Within MACE-MPA-0 (machine-learned potential), In4As3N [P-43m] is found to have a shear modulus (Hill average) of 18.13 GPa, a Young's modulus (Hill average) of 49.43 GPa, an elastic constant C11 of 77.58 GPa, an elastic constant C12 of 51.34 GPa, an elastic constant C44 of 22.52 GPa and a Poisson's ratio (Hill average) of 0.363.
orthorhombic Pb₂Ti₂N₃F₃ [Pmmm] was studied in DFT (PBE), where its formation energy equals -1.39 eV/atom.
cubic vanadium nitride (VN) [Fm3̄m] (on the lattice of NbN) was studied in DFT (PBE), where its mean Fermi velocity equals 2.677 10⁵ m/s, its spin polarisation near the Fermi level equals 56.75 % and its largest spin moment on one atom equals 1.089 μB.
Within DFT (PBEsol), InLiH2F2 [R3m] (at 8 GPa) is found to have a lattice constant a of 3.793 Å, a lattice constant c of 13.95 Å, a density of 4.638 g/cm³, a mean distance to the nearest neighbour of 1.849 Å, a shortest distance from In to its first shell of neighbours of 1.726 Å and a longest distance from In to its first shell of neighbours of 1.726 Å.
Within DFT (PBEsol), trigonal ordered Ga₀.₅Al₀.₅As₀.₅P₁.₅ [P3m1] is found to have a density of states within about 0.2 eV of the Fermi level of 0.174 states/eV per atom, a shear modulus (Hill average) of 30.30 GPa, a Young's modulus (Hill average) of 79.12 GPa, an elastic constant C11 of 124.5 GPa, an elastic constant C12 of 76.01 GPa and an elastic constant C13 of 28.03 GPa.
Within DFT (PBEsol), rhombohedral indium gallium aluminum phosphide (InGa₄AlP₆) [R3] (-2% biaxial strain in the (0001) plane) is found to have a static dielectric constant of 12.1.
cubic AlAs (-3% biaxial strain in the (001) plane) was studied in CHGNet 0.3.0+D3(BJ) (machine-learned potential), where its energy relative to the unstrained cell equals 0.152 meV/atom and its mean in-plane stress, positive in tension equals -0.430 GPa.
Within DFT-LDA, Sr2ZrTiO6 [P4mm] is found to have a volume of 12.7 Å³/atom.
Within r2SCAN meta-GGA, FeNi2 [I4/mmm] is found to have a lowest optical phonon at the zone centre (negative if imaginary) of 183.4 cm⁻¹.
Within DFT (PBE), rhombohedral magnesium platinum oxide (MgPtO₂) [R3̄m] (+2% uniaxial strain along [11-20]) is found to have a volume of 11.8 Å³/atom.
Within SevenNet-0 (machine-learned potential), a sheet of SnMoTe4 (remark: without LO-TO splitting) is found to have a highest zone-center phonon frequency of 171 cm-1.
trigonal Al₂NP [P3m1] (-2% biaxial strain in the (0001) plane) was studied in B3LYP, where its theoretical smallest direct gap equals 0.752 eV.
Within DFT-LDA, tetragonal ordered Al₀.₅Ga₀.₅ [P4/mmm] is found to have a density of states within about 0.2 eV of the Fermi level of 0.364 states/eV per atom and a mean Fermi velocity of 14.99 10⁵ m/s.
Within r2SCAN meta-GGA, monoclinic rubidium potassium chromium oxide (RbK₂CrO₃) [C2/m] is found to have a largest spin moment on one atom of 2.660 μB.
Within PET-OMAD-S (machine-learned potential), orthorhombic titanium niobium nitride (Ti₃NbN₄) [Cmmm] is found to have a bulk modulus of 267 GPa.
Measurements on unstrained Bi2Te3 (trigonal, R-3m) find a band gap of 0.13 eV. rhombohedral bismuth telluride (Bi₂Te₃) [R3̄m] (+1.2% biaxial strain in the (0001) plane) was studied in HSE06@PBE, where its theoretical band gap equals 0.47 eV.
hexagonal CdIn₂GeO₆ [P6̄m2] was studied in DFT (PBEsol), where its volume equals 13.1 Å³/atom.
Experimentally, GaAs (F-43m) has a Knoop hardness of 750 kgf/mm² (300 K), a longitudinal speed of sound of 5.12 km/s, a transverse speed of sound of 3.35 km/s (single crystal, 300 K, piezoelectrically active shear mode) and a Debye temperature of 344 K (0 K). Within GFN1-xTB (tight binding), zinc-blende GaAs is found to have a Vickers hardness (empirical estimate) of 4.507 GPa, a longitudinal speed of sound in a polycrystal of 4.375 km/s, a transverse speed of sound in a polycrystal of 2.446 km/s and an elastic Debye temperature of 280.7 K.
Within PBE+D3(BJ), trigonal ordered NbS₁.₅Se₀.₅ [P3̄m1] (P-3m1 order with 20% unlike pairs) is found to have a formation energy of -1.08 eV/atom.
In the lab, Cs2GeCl6 (Fm-3m) shows a volume of 29.56 Å³/atom (diffraction). vacancy-ordered double perovskite Cs₂GeCl₆ was studied in TPSS, where its volume equals 33.2 Å³/atom.
tetragonal calcium tin zinc oxide (CaSn₂ZnO₄) [P4mm] (at 2 GPa) was studied in r2SCAN+rVV10, where its theoretical band gap equals 1.59 eV.
orthorhombic ruthenium iridium oxide (Ru₃IrO₈) [Cmmm] (+2% biaxial strain in the (010) plane, other dimensions held) was studied in r2SCAN meta-GGA, where its mean distance to the nearest neighbour equals 1.968 Å and its shortest distance from O to its first shell of neighbours equals 1.946 Å.
trigonal ordered Na₀.₇₅Li₀.₂₅S [P3̄m1] (+2.4% biaxial strain in the (0001) plane, other dimensions held) was studied in GW (G0W0@PBE), where its theoretical smallest direct gap equals 3.021 eV.
Within MACE-MPA-0 (machine-learned potential), cubic PbCNi₃ [Pm3̄m] is found to have a shear modulus (Hill average) of 41.50 GPa, a Young's modulus (Hill average) of 114.2 GPa, an elastic constant C11 of 231.9 GPa, an elastic constant C12 of 115.1 GPa, an elastic constant C44 of 32.92 GPa and a Poisson's ratio (Hill average) of 0.376.